DFT results

PET-OMAD-S (machine-learned potential) predicts that rhombohedral CsGeBr3 (space group R3m) has a volume of 33.5 A^3/atom.
SevenNet-l3i5 (machine-learned potential) gives Cu2CdSnTe2S2 (space group Fmm2, #42) (under biaxial strain of +1% in the (001) plane) a volume of 26.1 A^3/atom.
rigid-ion Morse (force field) predicts that ScAlO3 (space group Cm, #8) (under biaxial strain of +0.75% in the (100) plane) has a volume of 11.2 A^3/atom. As measured, unstrained ScAlO3 (Pnma) has a volume of 9.30 Å³/atom (293 K, diffraction).
PET-OMAD-S (machine-learned potential) predicts that AuIn2 (space group R3m, #160) (+1.5% uniaxial deformation along [0001]) has a volume of 22.7 A^3/atom. As measured, unstrained AuIn2 (Fm-3m) has a volume of 22.91 Å³/atom (diffraction).
PBE+U gives Fe5ZnO8 (space group Cm, #8) a volume of 11.1 A^3/atom.
SevenNet-0+D3(BJ) (machine-learned potential) gives ScInGa2O6 (space group Cm, #8) a volume of 12.2 A^3/atom.
CHGNet 0.3.0 (machine-learned potential) gives ilmenite AgSbO3 (space group R-3) a volume of 14.4 A^3/atom. In experiments on AgSbO3 (Fd-3m), the volume is 13.44 Å³/atom (298 K, diffraction).
MACE-MPA-0 (machine-learned potential) predicts that NaLaRu2O6 (space group P4/mmm, #123) has a volume of 12.5 A^3/atom.
PBE+D3(BJ) predicts that InB5P6 (space group Amm2) has a volume of 16.8 A^3/atom.
GFN1-xTB (tight binding) gives SnSi2Ge3 (space group P3m1, #156) (pressurized to 3 GPa) a volume of 23.7 A^3/atom.
Stillinger-Weber (force field) predicts that Cd7S2Se5 (space group R3m, #160) has a volume of 26.8 A^3/atom.
GFN1-xTB (tight binding) predicts that Ga5AlN6 (space group Cm, #8) has a volume of 12.9 A^3/atom.
PET-OMAD-S (machine-learned potential) predicts that Y2Sc5N7 (space group R-3m) (-2.25% biaxial strain in the (0001) plane) has a volume of 11.6 A^3/atom.
PBEsol predicts that Ba2ScNbO6 (space group Pmm2) (+1.2% biaxial strain in the (010) plane) has a volume of 14.1 A^3/atom.
LDA gives Nb2W2Se7Te (space group Cm, #8) a volume of 20.9 A^3/atom.
PET-OMAD-S (machine-learned potential) predicts that Ir3AgCu4Al8 (space group Cm, #8) (under biaxial strain of -0.5% in the (100) plane) has a volume of 14.6 A^3/atom.
PET-MAD-S 1.6 (machine-learned potential) gives Ge2C (space group Imma, #74) a volume of 15.2 A^3/atom.
r2SCAN gives α-Mg2SiO4 a volume of 10.3 A^3/atom. Measurements on it find a volume of 10.31 Å³/atom (77 K, diffraction).
PBEsol predicts that NiPdGeSi (space group Pm) (+1% biaxial strain in the (100) plane) has a volume of 14.1 A^3/atom.
r2SCAN gives Mg2Cu4S3Se3 (space group P3m1, #156) a volume of 20.4 A^3/atom.
MACE-MPA-0+D3(BJ) (machine-learned potential) predicts that In6P3As2Sb (space group P3m1) has a volume of 28.1 A^3/atom.
r2SCAN predicts that V (space group Im-3m, #229) (under biaxial strain of +1% in the (110) plane) has a volume of 13.4 A^3/atom. In experiments on unstrained V (Im-3m), the volume is 13.88 Å³/atom (diffraction).
SevenNet-l3i5 (machine-learned potential) predicts that CsCl-type LiAu (space group Pm-3m) has a volume of 15.4 A^3/atom.
r2SCAN predicts that CaYAsS (space group P4/mmm, #123) has a volume of 24.0 A^3/atom.
PET-MAD-S 1.6 (machine-learned potential) predicts that B3 HfN (pressurized to 5 GPa) has a volume of 14.3 A^3/atom. In experiments on HfN (Fm-3m) at ambient pressure, the volume is 11.53 Å³/atom (diffraction).
PET-OMat-S (machine-learned potential) gives RhCu (space group P-6m2) a volume of 13.2 A^3/atom.
r2SCAN predicts that Ni4InBi (space group P-6m2, #187) has a volume of 14.3 A^3/atom.
r2SCAN gives PbZnS2 (space group I4/mcm, #140) a volume of 21.0 A^3/atom.
PBEsol gives KLi6Sc (space group R-3m, #166) a volume of 27.1 A^3/atom.
PET-OMat-S (machine-learned potential) gives PbGe3 (space group P-4m2, #115) a volume of 28.5 A^3/atom.
PBE gives HfTiO4 (space group Cm) (+2% biaxial strain in the (010) plane) a volume of 14.0 A^3/atom.
LDA gives rock salt InN a volume of 12.4 A^3/atom. Measurements on InN (P63mc) find a volume of 15.39 Å³/atom (diffraction).